Calculated properties

[r²SCAN+SOC] InAuCuBi in P3m1: DOS within ~0.2 eV of EF = 0.336 states/eV per atom, mean Fermi speed = 8.939 10⁵ m/s
[DFT-LDA] PtSnTiS6 in R3, isolated sheet, 2-layer: energy of cleavage = 0.29 J/m2
[r²SCAN+SOC] BaNb7O9 in P4/mmm, Ag substituting for Nb (site 3 of 3), 14.3% Ag: DOS within ~0.4 eV of EF = 0.263 states/eV per atom
[r²SCAN+SOC] MoTaSiC3 in P3m1: DOS within ~0.4 eV of EF = 0.449 states/eV per atom
[HSE06 hybrid DFT] NbTa2B4 in P1: volume = 10.3 Å³ per atom
[MACE-MPA-0 (machine-learned potential)] Be2Pr2GeO7 in P-421m (remark: not the ground state): volume = 12.2 Å³ per atom [experiment: volume = 11.87 Å³/atom (diffraction)]
[DFT-LDA] NiIr2O6 in P4_2/mnm, (001) slab, 18.5 Å slab: workfunction = 6.15 eV
[HSEsol] Pd2Cr2C in R-3m, (10-11) slab, 4.8 Å slab (remark: doubtful): workfunction = 4.53 eV